## In<sub>6</sub>NP<sub>5</sub> (space group Pmm2, no. 25)
GGA-PBEsol results
minimum optical phonon frequency ω<sub>min</sub> at the Γ point (imaginary modes negative): 47.09 cm^-1

## Au<sub>2</sub>Ag<sub>3</sub> (space group C2/m, no. 12)
GGA-PBEsol results
average volume per atom: 17 Å³ per atom

## Zr<sub>3</sub>TaNi<sub>2</sub> (space group Fmm2, no. 42)
SevenNet-0 (machine-learned potential) results
polycrystalline shear modulus in the Voigt-Reuss-Hill approximation: 21.30 GPa
Hill Young's modulus E<sub>H</sub>: 60.98 GPa
ν<sub>H</sub>: 0.431
polycrystalline longitudinal sound velocity: 4.455 km/s
shear sound speed (polycrystalline): 1.548 km/s
Debye temperature from elastic constants: 200.6 K

## C15 ZrCr2 (space group Fd-3m)
LAK results
average volume per atom: 16 Å³ per atom
measured: volume 15.65 Å³/atom (diffraction)

## ordered In<sub>0.5</sub>Al<sub>0.5</sub>P<sub>0.75</sub>As<sub>0.25</sub> (space group R3m, no. 160)
GGA-PBEsol results
average volume per atom: 23 Å³ per atom

## KNaZn3O4 (space group Cm)
r²SCAN results
remark: doubtful
reciprocal of the direction-averaged inverse hole effective mass: 1.271 m_e

## BaCoSiO<sub>6</sub> (space group P312, no. 149), on the lattice of BaIrSiO6
GGA-PBEsol results
minimum optical phonon frequency ω<sub>min</sub> at the Γ point (imaginary modes negative): 77.70 cm^-1

## LuScIn<sub>2</sub>N<sub>4</sub> (space group P2/m, no. 10)
r²SCAN results
formation energy from the elements: -1.0 eV atom⁻¹

## ordered SrNiSi<sub>2.5</sub>Ge<sub>0.5</sub> (space group Amm2, no. 38), at 2 GPa
r²SCAN results
longest center-to-vertex distance in the Si coordination polyhedron: 2.537 Å
relative change in volume ΔV/V<sub>0</sub>: -2.030 %

## BeGeN<sub>2</sub> (space group I-42d, no. 122)
SevenNet-0 (machine-learned potential) results
B<sub>0</sub>: 197 GPa

## HfTi<sub>2</sub>Au (space group P4/mmm, no. 123), on the lattice of HfZr2Au
GGA-PBEsol results
remark: without LO-TO splitting
ω<sub>max</sub>(Γ): 178 cm^-1

## Zr2MoPd (space group P4/mmm)
r2SCAN+SOC results
average volume per atom: 19 Å³ per atom

## Ru<sub>2</sub>CuAl (space group Fm-3m, no. 225)
PET-OMat-S (machine-learned potential) results
polycrystalline shear modulus in the Voigt-Reuss-Hill approximation: 75.12 GPa
Hill Young's modulus E<sub>H</sub>: 200.3 GPa
ν<sub>H</sub>: 0.333
polycrystalline longitudinal sound velocity: 5.731 km/s
shear sound speed (polycrystalline): 2.866 km/s
Debye temperature from elastic constants: 404.2 K

## RhCu7 (space group Fm-3m)
AM05 results
average volume per atom: 12 Å³ per atom

## BaSrFe2N6 (space group Fm-3m)
PBEsol+SOC results
density of electronic states g(E) within roughly 0.2 eV on either side of the Fermi level: 0.956 states/eV per atom
largest on-site spin moment: 1.636 μB
magnitude of the largest atomic orbital magnetic moment: 0.008 μB

## RhCd<sub>2</sub> (space group P4/mmm, no. 123)
MACE-MPA-0 (machine-learned potential) results
average volume per atom: 22 Å³ per atom

## CaLaTi<sub>2</sub>O<sub>6</sub> (space group R32, no. 155)
MS-PBEl results
formation energy from the elements: -3.2 eV atom⁻¹

## Ta<sub>2</sub>RuNiSn<sub>2</sub> (space group I-42d, no. 122)
GGA-PBEsol results
reciprocal of the direction-averaged inverse hole effective mass: 0.548 m_e
polycrystalline shear modulus in the Voigt-Reuss-Hill approximation: 77.92 GPa
Hill Young's modulus E<sub>H</sub>: 203.4 GPa
C<sub>11</sub>: 281.0 GPa
C<sub>12</sub>: 122.7 GPa

## K<sub>2</sub>Pb<sub>2</sub>Se<sub>3</sub> (space group C2/m, no. 12)
r²SCAN results
ρ: 4.619 g cm⁻³
mean NN distance: 2.952 Å
a: 14.72 Å
cell length b: 4.515 Å
cell parameter along the c axis: 8.128 Å
conventional unit-cell parameter β: 103.9 deg

## Ba3Lu2O7 (space group I4/mmm), +1% biaxial strain in the (110) plane
r²SCAN results
a: 4.285 Å
cell parameter along the c axis: 22.08 Å
ρ: 7.157 g cm⁻³
mean NN distance: 2.302 Å
shortest Ba–neighbor distance in the first coordination shell: 2.624 Å
longest center-to-vertex distance in the Ba coordination polyhedron: 3.068 Å

## La2PtSe (space group R-3m)
MACE-MPA-0 (machine-learned potential) results
B<sub>0</sub>: 61 GPa

## Mo<sub>2</sub>ZrCN<sub>2</sub> (space group P3m1, no. 156), on the lattice of Hf2ZrCN2
OFR2 results
density of electronic states g(E) within roughly 0.2 eV on either side of the Fermi level: 0.644 states/eV per atom

## YZrF<sub>6</sub> (space group Fm-3m, no. 225)
SevenNet-0 (machine-learned potential) results
minimum optical phonon frequency ω<sub>min</sub> at the Γ point (imaginary modes negative): 43.93 cm^-1

## NbPdAl (space group I4mm, no. 107)
GGA-PBEsol results
formation energy from the elements: -0.6 eV atom⁻¹